Computed values

r²SCAN predicts that In substituting for Sn in Zn2SnSe4 (I-42m) (1 in 5) has a ΔE_sub of 0.31 eV. optB88-vdW predicts that CsMgAgS2 (Cmme) (remark: doubtful) has a harmonic mean of the directional hole effective masses of 0.815 m_e. PBEsol gives neutral V_{Cu} (site 3 of 5) in NiCu5 (Amm2, no. 38) (supercell size: 36 atoms) an electronic density of states near the Fermi level (within about 0.4 eV) of 0.532 states/eV per atom. PBEsol+DMFT predicts that Mn2Co3Ge (P-3m1, no. 164) has a highest long-lived on-site d-electron moment in the paramagnetic (PM) phase of 3.361 μ_B and a largest equal-time local magnetic moment of any d shell of 3.556 μ_B. MS-PBEl predicts that Pb_{Al} (3-fold site) in YAl3C3 (P6_3/mmc, no. 194) (1 of 18 replaced) (remark: doubtful: it includes the strain energy of another functional's geometry) has a ΔE_sub of 4.65 eV. SCAN+rVV10 predicts that Mg2NiCu (Fm-3m, no. 225) has an electronic density of states near the Fermi level (within about 0.4 eV) of 0.435 states/eV per atom. PBEsol predicts that WMo2O6(100) (P4_2/mnm, no. 136) (slab thickness = 9.8 Å) has an electronic density of states near the Fermi level (within about 0.2 eV) of 0.375 states/eV per atom. SOGGA predicts that a neutral Zn vacancy in LaZnSi (I-4m2) (30-atom cell, from the pure elements) (remark: doubtful: it includes the strain energy of another functional's geometry) has a formation energy of 1.61 eV. PBEsol gives the (100) surface of UMn4P2 (P42/mnm) (3.5 Å film) (remark: doubtful) an electron work function of 4.63 eV. PBEsol predicts that La2ZnCrO6(11-20) (R-3, no. 148) (slab thickness = 8.3 Å) has an electron work function of 4.41 eV. LDA predicts that Mn_{Ni} in HfPtNi4 (F-43m, no. 216) (1 of 16 replaced) has an electronic density of states near the Fermi level (within about 0.4 eV) of 1.054 states/eV per atom, a spin polarization around the Fermi energy of 1.40 %, a total magnetization of the cell of 3.327 μ_B and a maximum site-projected spin moment of 2.591 μ_B. HSE06 gives Zr6Ru5Pd(001) (Immm, no. 71) (slab thickness = 20.7 Å) (remark: doubtful: it includes the strain energy of another functional's geometry) a specific surface energy of 2.16 J m⁻². vdW-DF3-opt1 gives Bi_{In} in Sc3InS (R-3m, no. 166) (1 of 7 replaced) (remark: doubtful: it includes the strain energy of another functional's geometry) a ΔE_sub of 0.19 eV. r²SCAN gives RuCuO4 (P21/c) a volume of 10.1 Å³ per atom. LDA gives the (101) surface of VIr2 (I41/amd) (7.4 Å film) (remark: doubtful: it includes the strain energy of another functional's geometry) a specific surface energy of 3.88 J m⁻². r²SCAN gives neutral V_{Ag} (site 1 of 2) in AuAg3 (I4/mmm, no. 139) (supercell size: 32 atoms) an average displacement of first-nearest-neighbor atoms away from the defect site of -0.041 Å and a max. displacement of host atoms of 0.056 Å. LDA gives a neutral Cu interstitial in Na3Ca2TaO6 (Fddd) (24-atom cell, from the pure elements) (remark: doubtful: it includes the strain energy of another functional's geometry) a formation energy of 4.44 eV. HSE06 predicts that KNaLiLaI6 (R3) has a computed E_gap of 4.66 eV. In the lab, CeO2 (Fm-3m) shows an ionisation energy of 7.55 eV (film, (111) face, photoelectron spectroscopy). PBEsol gives the (111) face of ceria (CeO2) (slab thickness = 9.3 Å) an ionisation energy of 6.31 eV. MACE-MPA-0 (machine-learned potential) gives TaVCo (P4/nbm, no. 125) a volume of 14.1 Å³ per atom. LDA gives the (11-20) surface of Y3AsS2 (P-3m1) (5.9 Å film) (remark: doubtful: it includes the strain energy of another functional's geometry) a specific surface energy of 1.43 J m⁻². r²SCAN+D3(BJ) gives Zr3O2Se3Te (Cm, no. 8) a computed E_gap of 0.00 eV. r²SCAN gives Sc8Te7Se5 (P1, no. 1) a harmonic mean of the directional hole effective masses of 0.292 m_e and a mixing enthalpy with respect to Fddd Sc2Te3 and Fddd Sc2Se3 of 23.60 meV per atom. PET-MAD-S 1.6 (machine-learned potential) gives KTlAu2Te2 (P-3m1, no. 164) a volume of 30.9 Å³ per atom. HISS predicts that Ag substituting for Au (3-fold site) in Y3Au4Si4 (Immm) (12.5% Ag) has an electronic density of states near the Fermi level (within about 0.4 eV) of 0.273 states/eV per atom. HSE12s predicts that NiCu2Sn4(0001) (R-3m, no. 166) (slab thickness = 8.8 Å) has a computed E_gap of 0.00 eV. RS-DDH gives neutral V_{As} (4-fold site) in RbBe4As3 (P4/mmm, no. 123) (supercell size: 32 atoms) (remark: doubtful: the moment doesn't fit the electron count, so bands are partly filled on this k-mesh) a computed widest band gap in the vicinity of the Fermi level of 1.112 eV, a computed gap between the highest occupied and lowest unoccupied levels of 0.000 eV, a total magnetization of the cell of 0.750 μ_B and a maximum site-projected spin moment of 0.056 μ_B. PET-OMat-S (machine-learned potential) predicts that Pd_{Cu} in MgTiCu4In2 (P4/mmm, no. 123) (1 of 16 replaced) has a ΔE_sub of -1.08 eV. In experiments on MgTiO3 (R3c), a = 5.077, c = 13.716 Å (LiNbO3-type, quenched from 21 GPa and 1600 °C, measured at ambient pressure, powder X-ray diffraction). In experiments on MgTiO3 (hexagonal, R-3), the density is 3.85 g/cm³ (298 K). HSE06 predicts that LiNbO3-type MgTiO3 (R3c) has a lattice parameter a of 5.059 Å, a length of lattice vector c of 13.70 Å, a mass density of 3.942 g/cc, a ⟨dNN⟩ of 1.885 Å and an average distance between Ti and its 3 nearest neighbours of 1.845 Å. PBEsol predicts that NaLa2TlSe3S (Pm, no. 6) (remark: doubtful) has an electron effective mass m* of 0.71 m_e. PET-OMAD-S (machine-learned potential) predicts that LiAgScAlSe4 (I-4, no. 82) has an elastic Debye temperature θD of 191.1 K. EAM (force field) predicts that TiTaMoCo (F-43m, no. 216) has a GH of 49.48 GPa, a Hill-averaged Young's modulus of 134.7 GPa, a C11 of 190.6 GPa, a C12 of 147.2 GPa, a C44 of 85.03 GPa and a Poisson's ratio (Voigt–Reuss–Hill average) of 0.361.